DFT results

At the HISS level, trigonal LaDyCu2Si2 (space group P-3m1, trigonal) shows a theoretical energy band gap of 0.00 eV.
At the GLLB-SC level, orthorhombic Ca2HfS4 (space group Pbam, orthorhombic) (with the lattice vectors of Sr2HfS4) shows a theoretical energy band gap of 3.24 eV.
Experimentally, WP2 (Cmc21) has a band gap of 0 eV (a metal, no gap). According to TM, WP2 (space group Cmc21) has a theoretical energy band gap of 0.00 eV.
At the BEEF-vdW level, tetragonal Ti2TaIr (space group P42/mmc, tetragonal) shows a theoretical energy band gap of 0.00 eV.